Computed values

| Formula | Symmetry | Case | Method | Result | experiment |
|---|---|---|---|---|---|
| Cl6CsMg2Rb | No. 187 | -3% (0001) biaxial strain, out-of-plane dimension fixed | PBE | strain energy 6.850 meV/atom; mean in-plane normal stress in the tension-positive convention -1.228 GPa | - |
| cobalt metal (Co) | No. 229 | - | MEAM (force field) | volume per atom 11.1 Å³ per atom | Co (Fm-3m): volume = 11.13 Å³/atom (291 K, diffraction) |
| Sb2Se2Te | No. 166 | +1% equibiaxial strain in (0001) | PBE+D3(BJ) | strain energy 1.360 meV/atom; mean in-plane normal stress in the tension-positive convention 0.793 GPa | - |
| NbS8SbSr4 | No. 12 | - | PET-OMat-S (machine-learned potential) | polycrystalline shear modulus in the Voigt-Reuss-Hill approximation 19.49 GPa; Young's modulus (Voigt–Reuss–Hill average) 51.62 GPa | - |